Compound & Symmetry & Method & Atomic volume [Å³ per atom] & experiment \\
\hline
Au$_3$Ge$_4$La$_2$Pd & P4mm & DFT-r2SCAN & 20.6 & - \\
AsBaHgK & F$\bar{4}$3m & r2SCAN+rVV10 & 31.4 & - \\
MgCu & Pm-3m & DFT-r2SCAN & 15.2 & - \\
Ni$_3$Si$_2$ & Fdd2 & DFT-r2SCAN & 10.7 & - \\
F$_4$GeH$_6$N$_2$ & P2$_1$/c & r2SCAN+rVV10 & 9.0 & - \\
PtAg3 & R-3m & DFT-r2SCAN & 16.5 & - \\
Sc5Pd4In & P4/mmm & DFT-r2SCAN & 18.8 & - \\
copper antimony ditelluride & Pna2$_1$ & r2SCAN+rVV10 & 29.8 & - \\
Cl$_7$Pb$_3$Rb & C2/m & r2SCAN+rVV10 & 29.5 & - \\
Cu$_5$Sn & C2 & DFT-r2SCAN & 13.1 & - \\
Sc4RhIn12 & Im-3m & DFT-r2SCAN & 22.6 & - \\
CaMg7 & Fm-3m & DFT-r2SCAN & 25.1 & - \\
RhS$_8$Sn$_4$ & R$\bar{3}$m & DFT-r2SCAN & 22.2 & - \\
AsEuKO$_4$ & P2$_1$/m & DFT-r2SCAN & 17.4 & - \\
C$_{10}$H$_{12}$N$_6$O$_2$ & P2$_1$/c & r2SCAN+rVV10 & 8.9 & - \\
MgPd2Ag & P4/mmm & DFT-r2SCAN & 15.8 & - \\
Ni$_2$RhSi$_4$ & R$\bar{3}$m & DFT-r2SCAN & 13.3 & - \\
C$_5$H$_8$N$_6$O & P$\bar{1}$ & r2SCAN+rVV10 & 8.5 & volume = 8.69 Å³/atom (98 K, diffraction) \\
C$_{10}$H$_{14}$CuN$_4$O$_{12}$ & P$\bar{1}$ & r2SCAN+rVV10 & 9.0 & - \\
NbO$_6$Sr$_2$V & C2/m & r2SCAN+U & 12.4 & - \\
AgPd$_4$Y & F$\bar{4}$3m & DFT-r2SCAN & 17.5 & - \\
C10H6Cl4GaNSe2 & P-1 & r2SCAN+rVV10 & 14.6 & volume = 15.53 Å³/atom (295 K, diffraction) \\
GeLuPt & Pnma & DFT-r2SCAN & 18.5 & - \\
Na3Y2MnS6 & C2/m & DFT-r2SCAN & 21.4 & - \\
AgAu$_6$Ca$_2$ & P$\bar{3}$m1 & DFT-r2SCAN & 20.8 & - \\
Cs3Re2SF10 & I4/mmm & DFT-r2SCAN & 21.6 & - \\
CuPd$_2$Pt$_3$ & P$\bar{3}$m1 & DFT-r2SCAN & 14.6 & - \\
O$_6$Rb$_3$Ru$_2$ & R3 & DFT-r2SCAN & 17.4 & - \\
C$_9$H$_{20}$O$_4$S$_2$ & P$\bar{1}$ & r2SCAN+rVV10 & 8.2 & - \\
AgHg$_2$InTe$_4$ & I$\bar{4}$2m & r2SCAN+rVV10 & 34.1 & - \\
Sr2FeAlO5 & Cmc21 & r2SCAN+U & 13.0 & - \\
Cl$_6$CuMg$_2$ & C2/m & r2SCAN+rVV10 & 21.5 & - \\